| formula | space group | system | theory | remark | result | experimental value |
|---|---|---|---|---|---|---|
| CdCoIrSi (110) | No. 99 | slab thickness = 8.0 Å | DFT (r2SCAN) | doubtful | WF 4.66 eV | - |
| TiHfSi4 | No. 2 | substitutional niobium on the hafnium site, 1 out of 6 | DFT (LDA) | - | density of states N(E) averaged over approximately E_F ± 0.4 eV 0.308 states/eV per atom | - |
| In2PSb | No. 160 | neutral phosphorus-on-antimony antisite defect, 28 atoms/cell | DFT-PBEsol | doubtful | density of states N(E) averaged over approximately E_F ± 0.4 eV 0.053 states/eV per atom | - |
| Al2NP | No. 156 | - | DFT (LDA) | - | formation energy per atom -0.86 eV atom⁻¹ | - |
| AlGa3O6 | No. 146 | neutral missing aluminum atom, pure-element reservoirs, 40-atom supercell | DFT (LDA) | doubtful: it includes the strain energy of another functional's geometry | ΔE_f 12.44 eV | - |
| Ga2AlN3 | R3 | - | DFT-PBE | - | calculated largest energy gap near the Fermi level 2.405 eV; calculated HOMO-LUMO gap 2.405 eV | Ga2AlN3 (alloy, P63mc): band gap 4.09 eV (film, photoluminescence peak) |
| Ta6SnPb | Pm-3 | - | LAK | doubtful: the average over energy may be far from the value at the Fermi level itself, and can even change the other way | density of states N(E) averaged over approximately E_F ± 0.4 eV 0.778 states/eV per atom | - |
| wurtzite ZnO | P63mc | (10-10) surface, 11.4 Å film | PBEsol+D3(BJ) | doubtful: it includes the strain energy of another functional's geometry | surface energy γ 1.20 J m⁻² | - |
| Ta2W4CN5 | Cm | - | rev-vdW-DF2 | - | cell volume per atom 10.5 Å3/atom | - |
| BiInAg2Li4 | No. 160 | - | RPBE | - | density of states N(E) averaged over approximately E_F ± 0.2 eV 0.247 states/eV per atom | - |
| InSr2PO6 (110) | No. 225 | slab thickness = 8.2 Å | DFT-PBEsol | - | conduction band minimum below the vacuum level 4.99 eV | - |
| Mo4S3Se5 | P3m1 | W substituting for Mo (site 1 of 4), 1 in 12 | DFT (r2SCAN) | - | calculated largest energy gap near the Fermi level 0.286 eV; calculated HOMO-LUMO gap 0.286 eV | - |
| TiSiC2 (11-20) | No. 156 | slab thickness = 9.7 Å | DFT-PBEsol | - | average nearest-neighbour interatomic distance 1.880 Å; separation of the film's two opposite outermost atomic planes 8.442 Å; minimum interatomic distance 1.792 Å | - |
| LaNaTe2 (10-10) | No. 166 | slab thickness = 7.9 Å | vdW-DF-C09 | - | ionization potential (IP) 5.15 eV | - |
| hcp cobalt (0001) | No. 194 | slab thickness = 9.9 Å | SevenNet-l3i5 (machine-learned potential) | - | surface energy γ 1.92 J m⁻² | Co (β (HCP), P63/mmc): mean surface energy 2.1 J/m² |
| Sn2Nb (010) | No. 70 | slab thickness = 7.4 Å | r2SCAN+rVV10 | - | calculated band gap E_g 0.00 eV | bulk Sn2Nb (Fddd): band gap 0 eV (a metal, no gap) |